We ran HSE12s on nickel germanate (Ni2GeO4) in Fd-3m (pressurized to 4 GPa) and found that its largest on-site spin moment is 1.788 Bohr magnetons. In the lab, Ni2GeO4 (cubic, Fd-3m) at ambient pressure shows an ordered moment of 2.2 μB (for Ni, 4.2 K).
When In3VZr2 in R-3m (at the lattice parameters of Zr2VAl3) is calculated with PBEsol+SOC, the magnetic moment is 0.1 Bohr magnetons per atom.
When InZn3Sr in I4mm is calculated with SevenNet-l3i5 (machine-learned potential), the stiffness matrix element C11 is 56.43 GPa, the stiffness matrix element C12 is 27.09 GPa, the stiffness matrix element C13 is 40.08 GPa, the stiffness matrix element C33 is 56.02 GPa and the stiffness matrix element C44 is -46.81 GPa.
When HfSnSi2O8 in P2/m (at the lattice parameters of SnGeSi2O8) is calculated with HSE, the computed E_gap is 4.0 eV.
When fluorite-type platinum dialuminide (+2.4% [111] uniaxial strain) is calculated with MEAM (force field), the average volume per atom is 18 A^3/atom. Experimentally, unstrained PtAl2 (Fm-3m) has a volume of 17.20 Å³/atom (diffraction).
When CuAuZn2 in P4/mmm is calculated with MACE-MPA-0 (machine-learned potential), the stiffness matrix element C44 is 58.49 GPa and the νH is 0.413.
When Al6PAs5 in P-4m2 (pressurized to 4 GPa) is calculated with GGA-PBEsol (remark: without LO-TO splitting), the highest Γ-point phonon frequency is 449 1/cm.
When RhLa2 in R-3m is calculated with GGA-PBEsol (remark: doubtful: it relaxed to a cell whose proportions differ from the given one's by over 8%), the density of states N(E) averaged over approximately EF ± 0.2 eV is 1.024 states/eV per atom, the mean carrier speed at the Fermi energy is 3.780 10⁵ m/s, the arithmetic mean of the Voigt and Reuss shear moduli is 13.02 GPa, the isotropic Young's modulus in the Voigt–Reuss–Hill (VRH) scheme is 33.85 GPa, the stiffness matrix element C11 is 64.11 GPa and the stiffness matrix element C12 is 38.13 GPa.
When LiCa2PSe in P4/mmm is calculated with AFQMC, the E_coh is 3.504 eV atom⁻¹.
We ran r2SCAN+rVV10 on TaW3Se4Te4 in Pmm2 and found that its ΔEf is -0.4 eV atom⁻¹.
When W8TaZr in P-1 is calculated with GGA-PBEsol (remark: without LO-TO splitting), the highest Γ-point phonon frequency is 275 1/cm.
When CoNbSi in F-43m is calculated with HSE, the min. optical phonon freq. at Γ (imag. as negative) is 290.9 1/cm.
When Ru3FeSi4 in Im-3m is calculated with r2SCAN+rVV10 (remark: doubtful: it includes the strain energy of another functional's geometry), the ΔEf is -0.5 eV atom⁻¹.
We ran PBE0 on Sn2Bi2STe4 in P-3m1 and found that its computed smallest direct gap is 1.296 eV.
We ran M05-2X on Tl2HfBr6 in C2/m and found that its computed smallest direct gap is 6.859 eV.
When CuRh5 in P4/mmm (pressurized to 16 GPa) is calculated with r²SCAN (remark: without LO-TO splitting), the highest Γ-point phonon frequency is 288 1/cm.